Simulation summary

At the DFT-r2SCAN level, O₆Sc₃Y (P2₁/m) shows a volume per atom of 11.5 Å3/atom. At the DFT-r2SCAN level, CuNbO₃ (C2/m) shows a volume per atom of 13.8 Å3/atom. Experiment gives it a volume of 13.54 Å³/atom (diffraction). At the r2SCAN+rVV10 level, hexagonal CdCl₃Cs shows a volume per atom of 28.9 Å3/atom. When CdCl3Cs (P63/mmc) is measured, the volume is 29.21 Å³/atom (diffraction). At the r2SCAN+D4 level, AgTe₄ThY (P2₁/m) shows a volume per atom of 34.8 Å3/atom. According to r2SCAN+rVV10, LiInSeS (P-3m1) has a volume per atom of 24.0 Å3/atom. At the r2SCAN+rVV10 level, Ba2CaB2N4 (C2/m) shows a volume per atom of 17.0 Å3/atom. According to r2SCAN+rVV10, Sc3Zr7Pt7Au3Pb7Sn3 (R3m) has a volume per atom of 22.3 Å3/atom. According to DFT-r2SCAN, Cs3Y2I9 (C2/c) has a volume per atom of 48.4 Å3/atom. Experiment gives Cs3Y2I9 (P63/mmc) a volume of 46.51 Å³/atom (diffraction). At the r2SCAN+rVV10 level, AsO₅V (P4₂/mbc) shows a volume per atom of 13.1 Å3/atom. When AsO5V (P21/c) is measured, the volume is 11.92 Å³/atom (298 K, diffraction). At the DFT-PBEsol level, Mo3CoPt2 (Pmma) shows a volume per atom of 14.1 Å3/atom. At the DFT-r2SCAN level, Al₂S₄Sn (I422) shows a volume per atom of 22.6 Å3/atom. At the DFT-HSE06 level, GaKPo₂ (I4/mcm) shows a volume per atom of 35.2 Å3/atom. According to r2SCAN+rVV10, Cd₂MgSe₃ (Cmc2₁) has a volume per atom of 27.6 Å3/atom. At the DFT-r2SCAN level, ordered Cu₂Se₀.₃₇₅S₀.₆₂₅ (P1) shows a volume per atom of 16.6 Å3/atom. According to DFT-r2SCAN, AsNbO₅ (Pnma) has a volume per atom of 15.8 Å3/atom. At the DFT-r2SCAN level, AlHf₂Re₃ (P6₃/mmc) shows a volume per atom of 16.9 Å3/atom. At the DFT-r2SCAN level, B₈CdS₁₆Sr₃ (P2) shows a volume per atom of 19.2 Å3/atom. At the DFT-r2SCAN level, K3VO4 (P213) shows a volume per atom of 17.7 Å3/atom. In the lab, K3VO4 (I-42m) shows a volume of 17.82 Å³/atom (diffraction). At the DFT-r2SCAN level, CsN₃₆Nb₇Si₁₈W₂ (P6̄m2) shows a volume per atom of 13.7 Å3/atom. According to DFT-r2SCAN, Ba₂O₃PtSc (P4/nmm) has a volume per atom of 18.8 Å3/atom. According to r2SCAN+rVV10, Ag₂HgSSe₃Sn (Cm) has a volume per atom of 26.6 Å3/atom. According to PBE0, Ca₅La₂O₂₄Ti₈ (Pm) has a volume per atom of 11.6 Å3/atom. At the DFT-r2SCAN level, Pt₃Th (P6₃/mmc) shows a volume per atom of 18.8 Å3/atom. At the DFT-r2SCAN level, Ni3Pt7Si (Cmcm) shows a volume per atom of 14.5 Å3/atom. At the DFT-r2SCAN level, Co₂IrTa (I4/mmm) shows a volume per atom of 13.1 Å3/atom. At the r2SCAN+U level, K₂O₈P₂V (C2/m) shows a volume per atom of 14.3 Å3/atom. In the lab, K2O8P2V (P4bm) shows a volume of 14.28 Å³/atom (diffraction). At the DFT-r2SCAN level, LaMg₂Pt₃ (P6/mmm) shows a volume per atom of 19.1 Å3/atom. According to r2SCAN+U, CdCu₁₅LaO₆₄Sr₃₉ (P1) has a volume per atom of 14.3 Å3/atom. At the DFT-r2SCAN level, Ba₃Be₂O₈Sr₃ (C2) shows a volume per atom of 16.1 Å3/atom. According to r2SCAN+U+rVV10, F₁₅LiTiV₂ (R3c) (spin polarisation off) has a volume per atom of 12.3 Å3/atom. According to r2SCAN+U, Nb₇O₃₂SiSnV₇ (P1) has a volume per atom of 10.7 Å3/atom. According to DFT-r2SCAN, Au₂EuIn₄ (Pnma) has a volume per atom of 23.4 Å3/atom. Experiment gives Au2EuIn4 (Pnma) a volume of 23.12 Å³/atom (293 K, diffraction).